First-principles data

FeAsCl (space group Pmn2_1), at 5 GPa by DFT (PBEsol) → lattice constant a 3.346 Å, lattice constant b 5.648 Å, lattice constant c 4.753 Å, density 6.144 g/cm³, mean distance to the nearest neighbour 2.227 Å, shortest distance from Cl to its first shell of neighbours 2.236 Å
ordered NiSi0.25Ge0.75 (space group Pm), -2.4% biaxial (100) strain at constant perpendicular cell length by PET-OMAD-S (machine-learned potential) → energy relative to the unstrained cell 15.56 meV/atom, mean in-plane stress, positive in tension -8.663 GPa
Sb2Te3 (antimony telluride) (space group R-3m) by MACE-MPA-0+D3(BJ) (machine-learned potential) → volume 32 Å³/atom; vs measured: volume = 31.24 Å³/atom (diffraction)
Sr2ZrRuO6 (space group P4/mmm) by DFT (PBE) → bulk modulus 158 GPa
ordered K0.5Li0.5TaO3 (space group R3) by SevenNet-l3i5+D3(BJ) (machine-learned potential) → elastic constant C11 166.8 GPa, elastic constant C12 19.48 GPa, elastic constant C13 42.60 GPa, elastic constant C33 205.9 GPa, elastic constant C44 -16.13 GPa
TaZrC2 (space group P4/mmm) by DFT (PBEsol) → resistivity times mean free path, ρλ (in the basal plane) 10.18 10⁻¹⁶ Ω m², resistivity times mean free path, ρλ (along c) 9.276 10⁻¹⁶ Ω m²
Mn2CuAgO4 (space group P6_3/mmc) by PBE+U → net magnetic moment 1.0 μB/atom
rocksalt indium arsenide by DFT (PBEsol) → elastic constant C44 16.43 GPa, Poisson's ratio (Hill average) 0.326, longitudinal speed of sound in a polycrystal 3.975 km/s, transverse speed of sound in a polycrystal 2.019 km/s, elastic Debye temperature 238.3 K; vs measured: InAs (F-43m): Poisson's ratio = 0.3, longitudinal speed of sound = 4.2 km/s, transverse speed of sound = 2.35 km/s; InAs (sphalerite, F-43m): Debye temperature = 249 K